Computed values

Ir2S3 (iridium(III) sulfide) in Pbcn, orthorhombic, (010)-oriented surface, 9.0 Å thick film
functional: vdW-DF2
remark: doubtful: the gap is so narrow that the bands may be crossed or inverted
calculated bandgap: 0.0 eV

BaZnBiSb in I4/mmm, (100) surface, 9.1 Å film
functional: r²SCAN
calculated bandgap: 0.0 eV

ordered Mg0.5Zn0.5S0.5Se0.5(11-20) in R3m, rhombohedral, 6.0 Å thick film
functional: vdW-DF-cx
E_vac − E_CBM: 3.1 eV

Cd3Zn3Se5Te in P3m1, trigonal, I_Se defect (site 2 of 5), 1 of 15 replaced
functional: PBEsol
substitution energy: 1.0 eV

CsCuF3 in P4/mbm
functional: r2SCAN+rVV10
cell volume per atom: 16 A^3/atom

TiS3 (titanium trisulfide) in P2_1/m, monoclinic
functional: PBE0-1/3
calculated largest energy gap near the Fermi level: 2.346 eV
calculated ε(lowest unoccupied) − ε(highest occupied): 2.346 eV
measured: band gap 1.0 eV

K2TlPO4(100) in Imm2, orthorhombic, 5.7 Å thick film
functional: HSE06
valence band maximum below the vacuum level: 4.1 eV

ordered LaNiGe0.5Si0.5 in P-6m2, hexagonal, Pt_Ni defect (next to 3 Ge), 1 of 8 replaced
functional: PBEsol
substitution energy: -1.0 eV

Sr3Ni4Sb4 in I-42m, tetragonal, La_Sr defect, 1 of 9 replaced
functional: r2SCAN+rVV10
electronic DOS in a window of about ±0.4 eV centered on the Fermi energy: 0.630 states/eV per atom

La5Ag4Sn(101) in P4/mmm, tetragonal, 14.6 Å thick film
functional: HISS
remark: doubtful: it includes the strain energy of another functional's geometry
surface energy per unit area: 0.9 J m-2

NbVB(100) in I4/mmm, tetragonal, 9.9 Å thick film
functional: PBEsol
work function φ: 4.1 eV

Sn3SiSeO7 in C2, monoclinic
functional: LDA
remark: doubtful: it includes the strain energy of another functional's geometry
ΔE_mix vs. C222 Sn3SiO8 and C222 Sn3SiSe8: 164.7 meV/atom